{"compound": "In2Cu2Rh4BC", "space_group": "I4/mmm", "system": "+2.25% shear strain between [110] and [001]", "method": "HSE12", "electronic density of states near the Fermi level (within about 0.2 eV) [states/eV per atom]": 0.161, "strain energy per atom [meV atom⁻¹]": 0.704, "shear stress [GPa]": 0.745}
{"compound": "Ta2Re", "space_group": "I4/mmm", "method": "LDA", "electronic density of states near the Fermi level (within about 0.2 eV) [states/eV per atom]": 0.350, "Fermi velocity averaged over the Fermi surface [10⁵ m/s]": 8.052, "polycrystalline shear modulus in the Voigt-Reuss-Hill approximation [GPa]": 134.9, "VRH Young's modulus [GPa]": 349.7, "elastic stiffness constant C11 [GPa]": 488.0, "elastic stiffness constant C12 [GPa]": 196.8}
{"compound": "AgKC2N2", "space_group": "R-3m", "method": "r²SCAN", "atomic volume [Å³ per atom]": 23.1, "measured": "AgKC2N2 (P-31c): volume = 23.02 Å³/atom (diffraction)"}
{"compound": "BaPd", "space_group": "Pnma", "method": "SevenNet-l3i5 (machine-learned potential)", "atomic volume [Å³ per atom]": 31.1}
{"compound": "In9GaPb2", "space_group": "P4/mmm", "system": "+1.5% biaxial strain in the (010) plane", "method": "r²SCAN", "remark": "doubtful: the k-mesh, or the interpolation on it, may be too coarse", "strain energy per atom [meV atom⁻¹]": 2.030, "half-trace of the in-plane stress tensor (compression negative) [GPa]": 0.654}
{"compound": "GaMnCo2", "space_group": "P4/mmm", "system": "P4/mmm order with 33% unlike pairs", "method": "r²SCAN", "magnetic moment [μ_B/atom]": 1.28, "measured": "GaMnCo2 (cubic Heusler, Fm-3m): saturation moment per atom = 1.01 μB"}
{"compound": "MnCu4Te4", "space_group": "I-42m", "method": "LDA", "remark": "doubtful: it includes the strain energy of another functional's geometry", "E_f [eV per atom]": 0.18}
{"compound": "Rh2CoFe5", "space_group": "I4/mmm", "method": "PBEsol+DMFT", "calculated Eg [eV]": 0.00}
{"compound": "Os6BSi2", "space_group": "P-62m", "method": "HSE06", "E_f [eV per atom]": 0.03}
{"compound": "AlNi2Mn", "space_group": "P4/mmm", "method": "PET-OMat-S (machine-learned potential)", "min. optical phonon freq. at Γ (imag. as negative) [1/cm]": 176.2}
{"compound": "Mn2HfSb2", "space_group": "I4/mmm", "method": "LDA", "electronic density of states near the Fermi level (within about 0.2 eV) [states/eV per atom]": 0.876, "spin polarisation near the Fermi level [%]": 1.29, "largest atomic spin magnetic moment [μB]": 2.375}
{"compound": "MnTl2SiTe4", "space_group": "I-42m", "method": "r²SCAN", "E_f [eV per atom]": -0.38}